wurtzite AlN, neutral N self-interstitial (N_i), 36-atom cell by PBE0@PBE → calculated gap between filled and empty levels 2.449 eV, net spin moment of the cell 1 μB, largest spin moment on one atom 0.213 μB
Ca3Cu2O6Zn in No. 10, neutral H at an interstitial site (H_i), 24-atom cell by GGA-PBE (remark: doubtful) → density of states within about 0.4 eV of the Fermi level 0.161 states/eV per atom
HfMoN2 in No. 187, W substituting for Mo (W_Mo), 1 in 9 by GGA-PBEsol → substitution energy 0.15 eV
GdPt3 in No. 221, (1 1 1) face, 4.7 Å film by GGA-PBEsol → calculated band gap 0.00 eV
CdSe5TeZn5 in No. 8 by MS2 → calculated widest gap near the Fermi level 1.210 eV, calculated gap between filled and empty levels 1.210 eV
MgGeN2 in P3m1, neutral N vacancy (next to 3 Ge and 1 Mg), under +2% of biaxial strain in the (0001) plane (on the ordered crystal's own axes), 36-atom cell by GGA-PBEsol → calculated widest gap near the Fermi level 0.387 eV, calculated gap between filled and empty levels 0.000 eV [experiment: MgGeN2 (Pna21): band gap = 4.28 eV (film, optical transmittance)]
BaHfO6SrTa in No. 216, Cr substituting for Ta (Cr_Ta), 1 in 4 by GGA-PBE (remark: doubtful) → density of states within about 0.4 eV of the Fermi level 0.144 states/eV per atom, spin polarisation near the Fermi level -16.99 %
Sb2Se5Sn2 in No. 8, (0 1 0) face, 11.8 Å film by WC → electron affinity 3.98 eV
AlMn2Sb in No. 4, (1 0 0) face, 14.8 Å film by GGA-PBE → mean distance to the nearest neighbour 2.564 Å, distance between the film's outermost nuclei 13.87 Å, shortest distance between two atoms 2.525 Å
rocksalt BaO, (1 1 0) face, 6.0 Å film by GGA-PBE → mean distance to the nearest neighbour 2.701 Å, distance between the film's outermost nuclei 3.767 Å, shortest distance between two atoms 2.666 Å
ordered SnS1.5Se0.5 in No. 26, two-dimensional crystal, 2 layers by PBE0@PBE (remark: doubtful) → ionization potential 6.98 eV
CoP in Pnma, Cu substituting for Co, 1 in 16 by GGA-PBEsol → substitution energy 2.08 eV